DFT results

Within AM05, beta-manganese monosulfide (remark: without LO-TO splitting) is found to have a maximum zone-center phonon frequency (no LO-TO splitting) of 303 1/cm. In the lab, MnS (rock salt, Fm-3m) shows a highest zone-centre phonon of 185 cm⁻¹ (infrared reflectance).

Co3S4 (space group Fd-3m) was studied in DFT-r2SCAN, where its a-axis lattice constant equals 9.452 Å. Experiment gives Co3S4 (Fd-3m) a = 9.416 Å (powder).

Within DFT-PBE, zinc selenite (space group Pbca) is found to have an a-axis lattice constant of 6.372 Å, a length of lattice vector b of 12.020 Å and a lattice parameter c of 7.550 Å. Experiment gives it a = 6.225, b = 11.976, c = 7.188 Å (diffraction, on the paper's own axes).

Within vdW-DF2, K3B6O10Br (space group R3m) is found to have an E_form of -2.55 eV/atom.